Simulation summary

PBE+D3(BJ) gives hexagonal MoSeTe in #186 (+1% equibiaxial strain in (0001)) an E_strain of 2.335 meV/atom and an average in-plane normal stress (+ tensile, − compressive) of 1.798 GPa.

PET-OMat-S (machine-learned potential) gives tetragonal Ti₂CN in #123 (+1% equibiaxial strain in (100)) a volume of 10 Å3/atom.

PET-OMAD-S (machine-learned potential) predicts that monoclinic ordered Hf₀.₈Ti₀.₂N in #12 has a VRH shear modulus G of 153.6 GPa, a Hill Young's modulus EH of 379.1 GPa, a polycrystalline Poisson's ratio ν (Hill average) of 0.234, a longitudinal sound speed in the polycrystalline material of 5.938 km s⁻¹, a transverse wave speed cT in a polycrystalline solid of 3.498 km s⁻¹ and a Debye temperature ΘD from the average sound velocity of 518.8 K.

PET-OMat-S (machine-learned potential) predicts that rhombohedral ordered Cd₀.₅Hg₀.₅S₀.₅Te₀.₅ in #160 has a formation energy per atom of -0.3 eV atom⁻¹.

GGA-PBEsol predicts that tetragonal CoNi₂Pd in #119 (at the lattice parameters of CoNi₂Cu) has a net magnetization of 0.8 μB/atom.

PBE+U predicts that orthorhombic Tl₂CoAlF₇ in #74 has a volume of 15 Å3/atom.

optB88-vdW gives hexagonal Co₂AgAl in #187 (remark: doubtful: it includes the strain energy of another functional's geometry) a formation energy per atom of 0.1 eV atom⁻¹.

GGA-PBEsol predicts that ScInGa2O6 in Cm (+2% biaxial strain in the (001) plane) has an E_strain of 6.813 meV/atom and an average in-plane normal stress (+ tensile, − compressive) of 4.840 GPa.

r²SCAN predicts that an atomically thin sheet of BiSbS₃ (+0.75% in-plane uniaxial strain perpendicular to the shortest lattice vector) has a calculated E_gap of 1.0 eV.

GGA-PBEsol predicts that rhombohedral Sb in #166 (under 6 GPa pressure) (remark: doubtful) has a DOS within ~0.2 eV of EF of 0.151 states/eV per atom.

r²SCAN gives monoclinic HfMo₂N₃ in #12 (uniaxial [010] strain of +0.8%) a longest Hf bond length in the first coordination shell of 2.279 Å and an average transverse strain of -0.189 %.

PBE+D3(BJ) gives trigonal LaInTe₃ in #156 a wavenumber of the lowest-lying optical phonon at the Brillouin zone centre (negative if imaginary) of 24.01 cm⁻¹.

r²SCAN predicts that cubic Zn₂FeSi in #225 (at the lattice parameters of Co₂FeSi) has a DOS within ~0.2 eV of EF of 0.414 states/eV per atom, an average Fermi velocity of 4.666 10⁵ m/s, a spin polarisation in the vicinity of the Fermi level of -35.90 % and a maximum site-projected spin moment of 1.796 μ_B.

GGA-PBE predicts that monoclinic PtPd₂IrSi₄ in #6 has a mean bond length between the Ir site and its 10 nearest neighbours of 2.649 Å.

GGA-PBE predicts that monoclinic NbSnBi in #9 has a mean bond length between the Sn site and its 4 nearest neighbours of 2.985 Å.

MACE-MPA-0 (machine-learned potential) predicts that trigonal GeSi₁₁ in #156 has a wavenumber of the lowest-lying optical phonon at the Brillouin zone centre (negative if imaginary) of 62.38 cm⁻¹.

r²SCAN predicts that trigonal HfSSe in #156 has a calculated E_gap of 0.9 eV.

revPBE gives CsCl-type ScAl (-2.4% equibiaxial strain in (001)) a DOS within ~0.2 eV of EF of 0.408 states/eV per atom and an average Fermi velocity of 4.376 10⁵ m/s.

GGA-PBEsol gives CoAgAl2 in P4/mmm (on the lattice of CoCuAl2) a DOS within ~0.2 eV of EF of 0.414 states/eV per atom, an average Fermi velocity of 5.498 10⁵ m/s, a spin polarisation in the vicinity of the Fermi level of -16.67 % and a maximum site-projected spin moment of 0.416 μ_B.

GGA-PBE predicts that an atomically thin sheet of ordered W₀.₅Mo₀.₅O₃ (remark: doubtful) has an EA of 6.8 eV.

GGA-PBEsol gives La3Al in Pm-3m (on the lattice of La3Sn) (remark: doubtful) an average Fermi velocity of 3.058 10⁵ m/s.

MACE-MPA-0 (machine-learned potential) gives tetragonal BaFe2As2 in I4/mmm (-0.75% biaxial strain in the (110) plane) a volume of 19 Å3/atom. Measurements on unstrained BaFe2As2 (I4/mmm) find a volume of 20.43 Å³/atom (293 K, diffraction).

GGA-PBE gives trigonal Ga₃Al₃As₅Sb in #156 an a of 4.106 Å, a lattice parameter c of 20.32 Å, a density ρ of 4.402 g cm⁻³ and a mean NN distance of 2.507 Å.

revPBE predicts that MoTi7N8 in P2/m (remark: doubtful: it includes the strain energy of another functional's geometry) has a formation energy per atom of -1.4 eV atom⁻¹.